{"formula": "In₆Ti₆P₂N", "sg": "C2/m, No. 12", "xc": "r2SCAN", "theoretical electronic band gap [eV]": 0.0}
{"formula": "Ga₂CuPS₂", "sg": "I4̄m2, No. 119", "case": "[001] axis strained uniaxially by +4.5%", "xc": "HSE06", "theoretical electronic band gap [eV]": 1.6}
{"formula": "PdTl₂F₃I", "sg": "Amm2, No. 38", "xc": "HSE06", "theoretical electronic band gap [eV]": 2.0}
{"formula": "Zn₃MgSSe₃", "sg": "P3m1, No. 156", "xc": "M06-SX", "theoretical electronic band gap [eV]": 2.9}
{"formula": "2H delafossite AlCuO₂", "case": "+0.5% equibiaxial strain in (101̄0)", "xc": "r2SCAN", "theoretical electronic band gap [eV]": 2.2}
{"formula": "NiAs-type MgTe", "sg": "P6₃/mmc, No. 194", "case": "[11̄00] axis strained uniaxially by -0.5%", "xc": "PBEsol", "theoretical electronic band gap [eV]": 0.8, "lab value": "unstrained MgTe (phase not stated): band gap 3.6 eV"}
{"formula": "ordered Cd₀.₈Zn₀.₂S", "sg": "R3m, No. 160", "case": "biaxially strained by +2.4% in the (0001) plane, cell otherwise fixed", "xc": "vdW-DF2", "theoretical electronic band gap [eV]": 1.1}
{"formula": "Au₄Hf", "sg": "I4/m, No. 87", "case": "lattice fixed to that of TiAu₄", "xc": "HSE06", "theoretical electronic band gap [eV]": 0.0}
{"formula": "KLaF₄", "sg": "P4/mmm, No. 123", "case": "lattice fixed to that of LaAgF₄", "xc": "HSE06", "theoretical electronic band gap [eV]": 9.3}
{"formula": "GaAg₂Ca₃", "sg": "P4/mmm, No. 123", "case": "biaxially strained by +2% in the (100) plane, cell otherwise fixed", "xc": "rev-vdW-DF2", "theoretical electronic band gap [eV]": 0.0}
{"formula": "In₅Pd", "sg": "P4/mmm, No. 123", "case": "[110] axis strained uniaxially by -0.75%", "xc": "PBEsol", "theoretical electronic band gap [eV]": 0.0}
{"formula": "Ga4NP3", "sg": "P3m1", "case": "+2% uniaxial strain along [1-100]", "xc": "LDA", "theoretical electronic band gap [eV]": 0.0}
{"formula": "CO₂", "sg": "P4₂/mnm, No. 136", "case": "under 2 GPa", "xc": "DD-r²SCANH", "theoretical electronic band gap [eV]": 11.6}
{"formula": "GaV₂O₆", "sg": "C2/m, No. 12", "xc": "PBEsol+SOC", "theoretical electronic band gap [eV]": 0.0}
{"formula": "TiSe₂", "sg": "P6₃/mmc, No. 194", "xc": "HSE06+D3(BJ)", "remark": "doubtful", "theoretical electronic band gap [eV]": 0.3, "lab value": "TiSe2 (1T, normal state (1x1x1), P-3m1): band gap 0.08 eV (300 K, ARPES)"}
{"formula": "Ni₃Pt₂Fe", "sg": "Pmmm, No. 47", "case": "under 4 GPa", "xc": "r2SCAN", "theoretical electronic band gap [eV]": 0.0}
{"formula": "B₇P₄Sb₃", "sg": "R3m, No. 160", "xc": "HSE06", "theoretical electronic band gap [eV]": 0.7}
{"formula": "monoclinic ferrocene (C₁₀H₁₀Fe)", "case": "under 4 GPa", "xc": "GW (G0W0 from HSE06)", "theoretical electronic band gap [eV]": 5.4}
{"formula": "VNa₂CsSe₄", "sg": "I4̄2m, No. 121", "xc": "HSE06", "theoretical electronic band gap [eV]": 2.0}
{"formula": "GaAl₂WHf₂", "sg": "C2/m, No. 12", "case": "+2.25% shear, axes [001] and [010]", "xc": "HISS+SOC", "theoretical electronic band gap [eV]": 0.0}
{"formula": "SnCu₆Sr₂", "sg": "C2/m, No. 12", "xc": "SOGGA11", "theoretical electronic band gap [eV]": 0.0}
{"formula": "ordered AlAs₀.₇₅Sb₀.₂₅", "sg": "R3m, No. 160", "case": "[0001] axis strained uniaxially by -2%", "xc": "HSE06", "theoretical electronic band gap [eV]": 1.3}
{"formula": "Cu₂CaSiSe₃Te", "sg": "Cm, No. 8", "case": "Cm ordered phase, 54% dissimilar pairs", "xc": "B1WC", "theoretical electronic band gap [eV]": 2.3}
{"formula": "RuTi₂Si₂", "sg": "P4/mbm, No. 127", "case": "[100] axis strained uniaxially by -0.8%", "xc": "PBEsol", "theoretical electronic band gap [eV]": 0.0}